First-principles data

crystal & space group & system & theory & remark & calculated band gap [eV] & measured \\
\hline
Hg5Se4Te & R3m & ε_[0001] = -1.2%, uniaxial & DFT (r2SCAN) & - & 0.00 & - \\
SbRuF6 & R-3 & - & hybrid DFT (HSE06) & doubtful: it relaxed to a cell whose proportions differ from the given one's by over 8% & 2.52 & - \\
Y4SeS3Te2 & C2 & - & RS-DDH & - & 2.67 & - \\
SnCd6S3Te4 & Imm2 & - & DFT (PBEsol) & - & 0.00 & - \\
RbHS & I4/m & - & DFT (PBEsol) & - & 3.37 & - \\
Ga3AlP4 & Amm2 & on the lattice of Ga3AlAs4 & hybrid DFT (HSE06) & - & 1.95 & - \\
tetragonal NbYO4 & - & +1.5% strain along the [001] axis, no transverse cell relaxation & DFT (r2SCAN) & - & 4.38 & unstrained NbYO4 (C2/c): band gap = 4.1 eV (powder, absorption edge and luminescence excitation) \\
MoNb3S8 & R3m & biaxially strained by +3% in the (0001) plane, cell otherwise fixed & HSE06+D3(BJ) & - & 0.00 & - \\
AlN & F-43m & biaxial ε_∥ = +1%, (001) plane & hybrid DFT (HSE06) & - & 4.50 & unstrained AlN (zinc blende, F-43m): band gap = 5.34 eV (indirect) \\
CuPdTi2 & P4/mmm & lattice parameters set to Sc2PdCu values & PBEsol+SOC & - & 0.00 & - \\
GaAgS2 & Cc & - & DFT (LDA) & - & 0.82 & GaAgS2 (I-42d): band gap = 2.6 eV \\
PtAu2 & C2/m & -2.4% uniaxial strain along [100] & AM05 & - & 0.00 & - \\